According to PBEsol, perovskite MgCNi3 (-0.8% (001) biaxial strain) has a calculated Eg of 0.00 eV. As measured, unstrained MgCNi3 (Pm-3m) has a band gap of 0 eV (a metal, no gap).
According to SCAN, ordered MgS0.5Se0.25Te0.25 (P3m1, #156) (remark: doubtful: it includes the strain energy of another functional's geometry) has a formation energy per atom of -1.41 eV atom⁻¹.
At the LDA level, rock-salt barium sulphide shows a calculated Eg of 2.05 eV. Experimentally, BaS (Fm-3m) has a band gap of 3.81 eV (NaCl type, single crystal, 2 K, indirect, X conduction band to Γ valence band).
At the PBEsol level, FeCo2NiB2 (Cm, #8) shows an average volume per atom of 8.5 A^3/atom.
According to MACE-MPA-0 (machine-learned potential), HfW2Mo3C6 (P3m1, #156) has a Hill shear modulus of 147.3 GPa, a Hill Young's modulus EH of 389.7 GPa, an elastic stiffness constant C11 of 587.7 GPa, an elastic stiffness constant C12 of 235.7 GPa, an elastic stiffness constant C13 of 243.3 GPa and an elastic stiffness constant C33 of 690.7 GPa.
At the GFN1-xTB (tight binding) level, ordered Si3.5Ge0.5C3 (R3m, #160) (remark: without LO-TO splitting) shows a highest optical phonon frequency at Γ of 782 cm^-1.
According to PBEsol, Cu2InGaO4 (P-3m1) (+2.4% biaxial strain in the (10-10) plane, other dimensions held) (remark: doubtful: the gap is so narrow that the bands may be crossed or inverted) has a calculated Eg (direct) of 0.549 eV.
According to MACE-MPA-0 (machine-learned potential), cubic rhenium trioxide (+1% [001] uniaxial strain) (remark: without LO-TO splitting) has a highest optical phonon frequency at Γ of 694 cm^-1.